Simulation summary

With PW91, we obtain for tetragonal TiPbO₃ (+1.2% strain applied along the [100] axis) a calculated energy band gap of 1.94 eV.

With r2SCAN, we obtain for ordered Sn₀.₄₃₇₅Ge₀.₁₈₇₅Si₀.₃₇₅ (space group No. 6) a heat of formation of 0.18 eV/atom.

Calculations on Ge₃C₂S₂ (space group No. 143) (ε_biax = +2% in the (0001) plane) with r2SCAN yield a lattice parameter a of 9.949 angstrom, a c-axis length of 3.307 angstrom, a density ρ of 3.585 g/cm^3, a mean nearest-neighbor separation of 1.976 angstrom, a shortest S–neighbor distance in the first coordination shell of 2.210 angstrom and a longest S–neighbour distance in the first coordination sphere of 2.352 angstrom.

With SevenNet-l3i5 (machine-learned potential), we obtain for AlGa₂LuO₆ (space group No. 8) a wavenumber of the lowest-lying optical phonon at the Brillouin zone centre (negative if imaginary) of 76.29 1/cm.

Calculations on FeCo (space group No. 65) with PBE yield a DOS near E_F (about ±0.2 eV) of 0.854 states/eV per atom, a mean Fermi velocity ⟨v_F⟩ of 3.597 10⁵ m/s, a spin polarization around the Fermi energy of -61.58 % and a largest atomic spin magnetic moment of 2.540 Bohr magnetons. Experimentally, FeCo (ordered CsCl type, Pm-3m) has an ordered moment of 3.05 μB (for Fe, approximate).

Calculations on a nanosheet of FeSe with PET-OMat-S (machine-learned potential) (remark: without LO-TO splitting) yield a highest-frequency Γ mode without LO–TO splitting of 313 1/cm.

Calculations on YbC₆ (space group No. 194) with LAK (remark: doubtful: it includes the strain energy of another functional's geometry) yield a heat of formation of -0.23 eV/atom.

With rev-vdW-DF2, we obtain for Mo2S3Se (space group Imm2) an atomic volume of 18.5 Å^3/atom.

Calculations on AlGaO₃ (space group No. 8) (biaxially strained by +3% in the (100) plane, cell otherwise fixed) with PBEsol yield a conduction-band effective mass of 0.29 m_e.

Calculations on W3MoO12 (space group I4mm) (-1% biaxial strain in the (001) plane) with PET-OMAD-S (machine-learned potential) yield a strain energy of 3.608 meV/atom and a direction-averaged in-plane stress σ_ip (positive for tension) of -4.102 GPa.

With PBE, we obtain for V3Mn3B (space group Fd-3m) a heat of formation of -0.15 eV/atom.

Calculations on NbTaS₃Se (space group No. 156) with revTPSS yield a calculated energy band gap of 0.00 eV.

Calculations on Ga₃B₃N₄As₂ (space group No. 156) with rev-vdW-DF2 yield a heat of formation of 0.22 eV/atom.

With SCAN, we obtain for NiPtFe₆ (space group No. 123) (-0.75% strain applied along the [110] axis) a magnetization M of 2.27 μ_B/atom.

With r2SCAN, we obtain for TiHfCN (space group P4/mmm) (-0.8% biaxial strain in the (100) plane) a DOS near E_F (about ±0.2 eV) of 0.289 states/eV per atom, a mean Fermi velocity ⟨v_F⟩ of 6.846 10⁵ m/s, a strain energy of 2.822 meV/atom and a direction-averaged in-plane stress σ_ip (positive for tension) of -5.080 GPa.

Calculations on SnTiPb₂O₆ (space group No. 25) with LDA (remark: without LO-TO splitting) yield a highest-frequency Γ mode without LO–TO splitting of 719 1/cm.

Calculations on SnBa₃I₈ (space group No. 156) with HSE06@PBE yield a calculated E_g^dir of 2.765 eV.

With PBEsol, we obtain for Au₃Ni₅ (space group No. 139) (ε_biax = -3% in the (110) plane) a calculated energy band gap of 0.00 eV.

Calculations on InScYN₃ (space group No. 164) (ε_biax = +3% in the (0001) plane) with PBE (remark: doubtful) yield a strain energy of 26.03 meV/atom.

With PBEsol, we obtain for HfGeSi₄N₈ (space group No. 6) (remark: without LO-TO splitting) a highest-frequency Γ mode without LO–TO splitting of 1060 1/cm.

Calculations on Zn₄OSe₃ (space group No. 160) with LAK (remark: doubtful: it includes the strain energy of another functional's geometry) yield a heat of formation of -0.94 eV/atom.

With SevenNet-l3i5 (machine-learned potential), we obtain for NaSb (space group No. 14) an atomic volume of 30.6 Å^3/atom. In experiments on it, the volume is 29.80 Å³/atom (diffraction).

Calculations on a sheet of WSe2 with PBE yield an EA of 3.55 eV.

With PBEsol, we obtain for NbTaCs₂O₆ (space group No. 225) an atomic volume of 13.8 Å^3/atom.

With PBE, we obtain for W₂VNb (space group No. 10) a shear sound speed (polycrystalline) of 2.400 km s⁻¹ and a Debye temperature from elastic constants of 319.6 K.

With r2SCAN, we obtain for HfZrO4 (space group R-3m) (at 4.5 GPa) a lattice parameter a of 3.561 angstrom, a c-axis length of 17.44 angstrom, a density ρ of 8.681 g/cm^3, a mean nearest-neighbor separation of 2.171 angstrom, a shortest O–neighbor distance in the first coordination shell of 2.164 angstrom and a longest O–neighbour distance in the first coordination sphere of 2.196 angstrom.

Calculations on ordered Ga₀.₇₅Al₀.₂₅N (space group No. 6) (under 15 GPa) with PBEsol yield a calculated energy band gap of 2.85 eV. As measured, Ga0.75Al0.25N (alloy, P63mc) has a band gap of 3.95 eV (film, 106 nm, 300 K, spectroscopic ellipsometry).

Calculations on PbSrCl₄ (space group No. 166) (+1.5% strain applied along the [112̄0] axis) with PBE yield a wavenumber of the lowest-lying optical phonon at the Brillouin zone centre (negative if imaginary) of 34.06 1/cm, a mean clamped-ion dielectric constant of 3.665 and a direction-averaged n(0) of 1.914.

With PBEsol, we obtain for a nanosheet of CrOBr (biaxial strain ε_∥ = +1.5%) a calculated energy band gap of 0.44 eV.

With PET-MAD-S 1.6 (machine-learned potential), we obtain for RuSi₂ (space group No. 225) (at the lattice parameters of NiSi₂) a C11 of 349.2 GPa, a C12 of 311.1 GPa and a C44 of -11.94 GPa.

Calculations on BiZnK (space group No. 129) with SevenNet-0 (machine-learned potential) yield a bulk modulus of 19 GPa.

With revTPSS, we obtain for La₂ScYO₆ (space group No. 14) a calculated E_g^dir of 4.450 eV.